| Formula | Symmetry | System | Method | Remark | Magnetization M [Bohr magnetons per atom] | measured |
|---|---|---|---|---|---|---|
| CuMoO<sub>4</sub>-III | - | (001) plane strained biaxially by +2%, remaining dimensions unchanged | PBEsol | - | 0.00 | - |
| tetragonal Co<sub>5</sub>Ir | P4/mmm, no. 123 | (001) plane strained biaxially by -1.5%, remaining dimensions unchanged | PBEsol | - | 1.23 | - |
| orthorhombic V<sub>2</sub>SSe<sub>3</sub> | Pmm2, no. 25 | in the unit cell of Mo<sub>2</sub>SSe<sub>3</sub> | vdW-DF-C09 | - | 0.27 | - |
| tetragonal TaMnPd<sub>6</sub> | P4/mmm, no. 123 | - | PBEsol | - | 0.56 | - |
| MgNdNi2P2 | P-3m1 | - | PBEsol | - | 0.52 | - |
| tetragonal Sr<sub>3</sub>Cu<sub>2</sub>Fe<sub>2</sub>O<sub>5</sub>S<sub>2</sub> | I4/mmm, no. 139 | (001) plane strained biaxially by +2%, remaining dimensions unchanged | r²SCAN | - | 0.68 | - |
| tetragonal Cr<sub>5</sub>Rh | P4/mmm, no. 123 | - | rMS-RPBEl | doubtful | 0.50 | - |
| rhombohedral RbPrSe<sub>2</sub> | R-3m, no. 166 | - | r²SCAN | - | 0.50 | - |
| inverse Heusler Fe<sub>2</sub>CoGe | - | biaxial ε<sub>∥</sub> = -1%, (110) plane | MS-B86bl | - | 1.26 | unstrained Fe2CoGe (F-43m): saturation moment per atom = 1.35 μB (polycrystal, 5 K, SQUID magnetometry at 5 T) |
| rhombohedral OsTlI<sub>6</sub> | R-3m, no. 166 | - | LDA | - | 0.00 | - |
| orthorhombic Mo<sub>2</sub>InGaO<sub>8</sub> | Imm2, no. 44 | [001], [010] shear strain component = +4.5% | r²SCAN | - | 0.17 | - |
| BaSrCrSnO6 | F-43m | - | r2SCAN+SOC | - | 0.20 | - |